{"compound": "ferroelectric LiTaO3", "system": "As substitutional on Li (As_{Li}), 1/8 substitution", "method": "HSE", "theoretical widest gap near the Fermi level [eV]": 2.253, "theoretical gap between filled and empty levels [eV]": 1.910, "observed": "undoped LiTaO3 (R3c): band gap 4.8 eV (powder, UV-vis diffuse reflectance)"}
{"compound": "ZnTe (100) surface", "space_group": "P42/mnm", "system": "t_film = 14.8 Å", "method": "vdW-DF2", "remark": "doubtful: it includes the strain energy of another functional's geometry", "surface energy [J/m2]": 0.14, "observed": "ZnTe (F-43m): surface energy 0.56 J/m² ((110) face, fracture energy, fracture experiments)"}
{"compound": "LaAuO (11-20) surface", "space_group": "R-3m", "system": "t_film = 4.1 Å", "method": "MACE-MPA-0 (machine-learned potential)", "surface energy [J/m2]": 0.68}
{"compound": "HfZr2TaSe8", "space_group": "P2/m", "method": "LDA", "density of states within about 0.4 eV of the Fermi level [states/eV per atom]": 0.325}